formula  symmetry  system  functional  remark  result  expt.
Y5Ru3  P4/ncc  (211) surface  DFT (r2SCAN)  on (211), next to Ru and Y  energy of CH4's fragments side by side in r2SCAN -0.84 eV  -
CdTe  Pm-3n  -  hybrid DFT (HSE06)  -  theoretical band gap 1.53 eV  CdTe (phase not stated): band gap 1.5 eV (bulk crystal)
RbBaZrNbO6  F-43m  -  DFT (r2SCAN)  -  binding energy of a hydrogen-like donor 0.3 meV; static permittivity that screens a point charge 222.8  -
Ni16Nb6Ge3As4  R-3m  -  DFT (r2SCAN)  -  formation energy -0.37 eV/atom  -
ReMoB4  P-6m2  -  DFT (r2SCAN)  -  bulk modulus 324 GPa  -
Au5Ag3Pt4  P-62m  -  DFT (r2SCAN)  -  formation energy 0.00 eV/atom  -
FeMnSi  Pnma  (1 1 2) slab  DFT (r2SCAN)  -  work function 4.50 eV  -
SnPd2Li  Fm-3m  -  DFT (r2SCAN)  -  volume 15.6 Å³/atom  volume 15.36 Å³/atom (diffraction)